Compound	Symmetry	Case	expt.	Theory	Remark	Result
Ir2O2BrCl3	C2	-	-	rev-vdW-DF2	-	formation energy per atom -0.57 eV/atom
LaPt12B6	R-3m	-	-	HSE	-	formation energy per atom -0.45 eV/atom
tungsten diphosphide	Cmc2_1	[001], [100] shear strain component = +4.5%	-	OFR2	-	electronic DOS in a window of about ±0.2 eV centered on the Fermi energy 0.177 states/eV per atom; strain energy 14.74 meV per atom; shear stress component 7.070 GPa
Ag2SnTiTe4	Fmm2	-	-	GGA-PBEsol	-	crystallographic density D_x 5.736 g cm⁻³; mean nearest-neighbour distance 2.684 Å; a-axis lattice constant 8.851 Å; b-axis lattice constant 9.566 Å; lattice parameter c 12.21 Å; mean bond length between the Ti site and its 4 nearest neighbours 2.608 Å
Sn3Ge3Pb2	R3m	-	-	r²SCAN	-	volume per atom 32.0 Å^3/atom
Sb4N6O	Pnnm	-	-	HSE	-	formation energy per atom 0.73 eV/atom
Hf3Ti3CoSeS	P-6	+0.8% (0001) biaxial strain	-	r²SCAN+SOC	-	calculated band gap 0.00 eV
NiNb2S4Se2	C2/m	-	-	HISS	-	electronic DOS in a window of about ±0.2 eV centered on the Fermi energy 0.111 states/eV per atom
CaAg2Si2	I4/mmm	+2.4% (100) biaxial strain, out-of-plane dimension fixed	-	HSE	-	calculated band gap 0.00 eV
SrMnIrAs2	F222	under uniaxial strain of +1.6% in the [001] direction	-	GGA-PBEsol	-	magnetic moment per atom 0.00 Bohr magnetons per atom
LaPdGa2	Cmcm	-	-	BEEF-vdW	-	calculated band gap 0.00 eV
Tl2NbBr2I4	I4/mmm	-	-	HSE	doubtful: a missing or small moment may come from starting with too little spin, or none	electronic DOS in a window of about ±0.2 eV centered on the Fermi energy 0.456 states/eV per atom
ZrAgSn	P-62m	-	-	HSE	-	volume per atom 20.7 Å^3/atom
MnPtCo4	Cmmm	-	-	GGA-PBEsol	-	volume per atom 11.6 Å^3/atom
C8H6Te2	P2_1/c	1 GPa	-	PBE0-1/3	-	calculated E_g^dir 3.755 eV
PbMgZn2Te4	P3m1	-	-	GGA-PBEsol	-	orientationally averaged effective hole mass (harmonic average) 0.532 m₀; median optical transition energy 3.749 eV
Fe6PtGe	P4/mmm	-	-	PET-OMat-S (machine-learned potential)	-	formation energy per atom -0.08 eV/atom
HfTi2C2	P3m1	-	-	LDA	-	calculated band gap 0.00 eV
FeNi2Ge	Fm-3m	-	-	GGA-PBEsol	-	crystallographic density D_x 8.890 g cm⁻³; mean nearest-neighbour distance 2.461 Å; a-axis lattice constant 5.685 Å; mean bond length between the Ni site and its 8 nearest neighbours 2.461 Å
TaTiPtAl3	P-6m2	-	-	GGA-PBEsol	-	electronic DOS in a window of about ±0.4 eV centered on the Fermi energy 0.718 states/eV per atom; ΔE vs. P63mc order -3.564 meV per atom
Na3TaF8	C2/c	+2% biaxial strain in the (100) plane, other dimensions held	-	B1WC	-	calculated band gap 6.74 eV
Zr5Te4	I4/m	-	a = 10.766, c = 3.842 Å (293 K, diffraction)	r²SCAN	-	a-axis lattice constant 10.86 Å; lattice parameter c 3.881 Å; crystallographic density D_x 7.012 g cm⁻³; mean nearest-neighbour distance 2.953 Å; shortest center-to-vertex distance in the Zr coordination polyhedron 2.936 Å; longest Zr bond length in the first coordination shell 3.176 Å
MoAu3	Pmmn	-	-	OFR2	-	optical reflectivity at a wavelength of 589 nm 50.43 %; refractive index at 589 nm 3.485; absorption index k at 589 nm 2.830; refractive index at 193 nm 1.331; absorption index k at 193 nm 2.208
In3ScO6	R-3	at the lattice parameters of Y3ScO6	-	GGA-PBEsol	-	orientationally averaged effective hole mass (harmonic average) 2.200 m₀; G_H 52.19 GPa; Hill Young's modulus E_H 135.2 GPa; elastic stiffness coefficient c11 190.3 GPa; elastic stiffness coefficient c12 80.55 GPa